Simulation summary

* WMoSe4 (P-3m1), -1.5% biaxial strain in the (0001) plane: rev-vdW-DF2 calculated band gap 0.88 eV; vs expt.: Mo0.5W0.5Se2 (monolayer, P63/mmc): optical gap = 1.63 eV (monolayer, 12 K, photoluminescence)
* cubic Li3Bi: LDA calculated band gap 0.46 eV; vs expt.: band gap = 0.7 eV (thermal gap)
* 27R-SiC, under uniaxial strain of +1.5% in the [0001] direction: HSE06 calculated band gap 2.86 eV; vs expt.: unstrained SiC (α (wurtzite), P63mc): band gap = 3.3 eV (indirect)
* ThSi (Pnma): r2SCAN calculated band gap 0.00 eV